{"compound": "trigonal Cd₂BiNTe₆", "space_group": "P31m, No. 157", "method": "MACE-MPA-0 (machine-learned potential)", "remark": "without LO-TO splitting", "highest Γ-point phonon frequency [cm^-1]": 469}
{"compound": "hexagonal-diamond Ge", "system": "(0001) plane strained biaxially by -3%", "method": "DFT-PBE", "ε_⊥ (normal to the (0001) plane) [%]": 0.952}
{"compound": "trigonal ZrSnSSe₃", "space_group": "P3m1, No. 156", "system": "(0001) plane strained biaxially by -1.2%", "method": "HSE06@PBE", "calculated VBM–CBM gap [eV]": 1.24}
{"compound": "Zr3GeO8", "space_group": "R-3m", "method": "SevenNet-0 (machine-learned potential)", "average volume per atom [A^3/atom]": 10.9, "lab value": "Zr3GeO8 (I-42m): volume 10.91 Å³/atom (diffraction)"}